Calculated properties

DFT (PBEsol) predicts that FeSi-type osmium monosilicide has a volume of 13.3 Å³/atom. Experiment gives it a volume of 13.22 Å³/atom (diffraction).
SevenNet-0+D3(BJ) (machine-learned potential) gives CsSrI₃ (cesium strontium iodide) (Pm3̄m, no. 221) a volume of 51.6 Å³/atom.